formula	symmetry	theory	remark	result	lab value
spinel V₂CuS₄	-	rev-vdW-DF2	-	spin moment of Cu 0.00 μB; spin moment of V 1.08 μB	-
Ba2Cu3O4Cl2	I4/mmm	PBE	-	spin moment of Cu 0.43 μB	ordered moment 0.58 μB (for Cu, 5 K, neutron powder diffraction)
Dy-211 (CuDy₂BaO₅)	-	revPBE+D3	4f moments left out	spin moment of Cu 0.55 μB	-
brown phase CuNd₂BaO₅	-	RPBE	4f moments left out	spin moment of Cu 0.55 μB	-
trippkeite (CuAs₂O₄)	-	rVV10	-	spin moment of Cu 0.62 μB	-
dolerophanite (Cu₂O₅S)	-	LDA	-	spin moment of Cu 0.40 μB	ordered moment 0.86 μB (monoclinic dolerophanite, for Cu, 1.5 K, neutron powder diffraction)
Ba2CuTeO6	C2/m	LAK	-	spin moment of Cu 0.69 μB	-
BaEr2CuO5	Pnma	revPBE+D3	4f moments left out	spin moment of Cu 0.55 μB	-
orthorhombic CuGeO₃	Pmma	PBE	-	spin moment of Cu 0.56 μB	-
CuTm₂BaO₅	Pnma	r2SCAN+rVV10	4f moments left out	spin moment of Cu 0.63 μB	-
perovskite KCuF3	I4/mcm	r2SCAN+rVV10	-	spin moment of Cu 0.73 μB	ordered moment 0.54 μB (tetragonal polytype, I4/mcm, for Cu)
inverse spinel Fe₂CuO₄	Imma	PBE0	-	spin moment of Cu 0.73 μB; spin moment of Fe 3.99 μB	-
Ca2CuO3	Immm	revPBE	-	spin moment of Cu 0.28 μB	ordered moment 0.09 μB (quasi one-dimensional corner-sharing Cu-O chain structure, single crystal, for Cu, zero-field muon spin relaxation)
Ba2YCu4O8	Cmmm	r2SCAN0	-	spin moment of Cu 0.74 μB	-
Y-123 (Cu₃YBa₂O₇)	-	r2SCAN0	-	spin moment of Cu 0.73 μB	-
CaCuP2O7	P21/c	PBE0	-	spin moment of Cu 0.79 μB	-
orthorhombic VCuLiO₄	-	r2SCAN+D3	-	spin moment of Cu 0.67 μB	ordered moment 0.31 μB (orthorhombically distorted inverse spinel, single crystal, for Cu, elastic neutron diffraction)
CuSr₂O₂Br₂	I4/mmm	RPBE	it relaxed far from the starting structure	spin moment of Cu 0.00 μB	-
Cu₃MgO₆H₆Cl₂	P3̄m1	rev-vdW-DF2	-	spin moment of Cu 0.62 μB	-
monoclinic CuF2	P21/c	vdW-DF3-opt2	-	spin moment of Cu 0.61 μB	ordered moment 0.75 μB (monoclinic distorted rutile, for Cu, neutron powder diffraction)
triclinic WCuO₄	P1̄	vdW-DF3-opt2	-	spin moment of Cu 0.55 μB	ordered moment 0.67 μB (triclinic cuproscheelite, for Cu)
CuCdSe₂O₆	P2₁/c	RPBE	it relaxed far from the starting structure	spin moment of Cu 0.59 μB	-
Tl-2212 (Cu₂CaBa₂Tl₂O₈)	-	r2SCANh	-	spin moment of Cu 0.60 μB	-
tolbachite (CuCl₂)	C2/m	r2SCANh	-	spin moment of Cu 0.62 μB	ordered moment 0.5 μB (for Cu, at 2 K, by neutron diffraction, on a powder)
CuCs₂Cl₄	Pnma	MS2	-	spin moment of Cu 0.63 μB	-
chalcocyanite (CuSO₄)	-	MS2	-	spin moment of Cu 0.73 μB	ordered moment 0.83 μB (for Cu, 4.2 K)
CuSiO3·H2O	R-3	B3LYP	-	spin moment of Cu 0.75 μB	-
francisite (BiCu₃O₈Se₂Cl)	-	r2SCANh	-	spin moment of Cu 0.73 μB	-
CuAl2O4	Fd-3m	SCAN	-	spin moment of Cu 0.70 μB	-
CuHgSe₂O₆	P2₁/c	PBEsol	-	spin moment of Cu 0.58 μB	-
Sm-211 (CuSm₂BaO₅)	-	PBE0	4f moments left out	spin moment of Cu 0.71 μB	-
Cu4O3	I41/amd	r2SCAN+D3	-	spin moment of Cu 0.57 μB	ordered moment 0.46 μB (single crystal, for Cu, single-crystal neutron diffraction)